Compound  Space group  System  Method  Remark  Result  measured
monoclinic BaCuB2O5  C2  -  revPBE  -  calculated lowest direct bandgap 1.02 eV  -
tetragonal Ba2TbNbO6  I4/m  -  RPBE  of the electrons alone, at long wavelengths  n 2.19; birefringence δ 0.0165  -
CeCu2Si2  I4/mmm  -  BLYP  -  atomic volume 17 Å^3/atom  volume = 16.59 Å³/atom (198 K, diffraction)
antifluorite Mg2Si  -  -  PBE+D3  -  unit-cell edge length a 6.274 angstrom  a = 6.34 Å (300 K)
trigonal Te  -  -  r2SCAN+D3  -  atomic volume 34 Å^3/atom  volume = 33.94 Å³/atom (diffraction)
orthorhombic BaNiF4  Cmc21  -  r2SCAN+rVV10  in its own antiferromagnetic order  net magnetization 0.0 μB per atom  -
monoclinic ZnWO4  P2/c  -  r2SCAN  of the electrons alone, at long wavelengths  n 2.20; birefringence δ 0.158  refractive index = 2.2
bowieite (Rh2S3)  -  -  BEEF-vdW  -  calculated lowest direct bandgap 0.22 eV  band gap = 0.8 eV (orthorhombic, thermal gap)
α-Dy2S3  -  -  optB86b-vdW  -  unit-cell edge length a 7.245 angstrom; cell length b 3.863 angstrom; c 15.083 angstrom  a = 10.624, b = 3.866, c = 10.444 Å (X-ray diffraction, on the paper's own axes)
GdMnO3  Pnma  -  HSE06+D3  -  calculated band gap 2.0 eV  optical gap = 1.2 eV (roughly, taken as an indirect gap, at an unstated temperature, from a Tauc plot of absorption, on a sol-gel sample)
Ta  Im-3m  -  rev-vdW-DF2  -  isotropic modulus of rigidity 64.8 GPa; orientation-averaged Young's modulus 176 GPa; isotropic Poisson ratio ν 0.356; C11 276 GPa; C12 166 GPa; C13 166 GPa  shear modulus = 70.7 GPa, Young's modulus = 189 GPa (bcc), Poisson's ratio = 0.34 (bcc, 298 K), C11 = 260.9 GPa (single crystal, 298 K), C12 = 154.46 GPa (cubic, single crystal, 298 K)
wurtzite-derived BeSiN2  -  -  r2SCAN0  -  heat of formation -1.5 eV per atom  -
rock-salt AgCl  Fm-3m  -  RPBE  -  heat of formation -0.4 eV per atom  formation enthalpy = -127.1 kJ/mol (298 K)
cubic Nd3Te4  I-43d  -  r2SCANh  4f levels left out  calculated band gap 0.0 eV  -
L10 FePt  -  on the r2SCAN structure  RPA  -  crystal cohesive energy 5.26 eV per atom  -
rhombohedral CsGeBr3  R3m  -  optB86b-vdW  -  unit-cell edge length a 7.824 angstrom; c 9.770 angstrom  a = 7.905, c = 9.976 Å (powder X-ray diffraction)
monoclinic Nb3Se5Cl7  P21/m  -  r2SCAN  -  atomic volume 27 Å^3/atom  volume = 24.81 Å³/atom (diffraction)
tetragonal Na2ZnGe2Se6  I4/mcm  -  HSEsol  -  calculated band gap 2.3 eV  Na2ZnGe2Se6 (tetragonal): band gap = 2.36 eV
eitelite Na2Mg(CO3)2  -  -  vdW-DF3-opt2  -  C33 104 GPa; C44 24.5 GPa; C66 65.8 GPa  -
AlSb  -  on the r2SCAN+rVV10 structure  G₀W₀@r2SCAN  -  calculated lowest direct bandgap 2.52 eV  smallest direct gap = 2.22 eV (single crystal, 300 K, p-type, electroreflectance)
chalcopyrite CuGaSe2  I-42d  -  revTPSS  -  calculated band gap 0.2 eV  band gap = 1.7 eV (chalcopyrite, direct)
tetragonal Cr5Ge3  I4/mcm  -  r2SCAN+rVV10  -  crystal cohesive energy 3.89 eV per atom  -
cerussite (PbCO3)  -  -  optB86b-vdW  -  heat of formation -1.5 eV per atom  formation enthalpy = -699.2 kJ/mol (cerussite, 298.15 K)
BaTiSi3O9  P-6c2  -  PBEsol  -  C33 215 GPa; C44 56.4 GPa; C66 58.8 GPa  -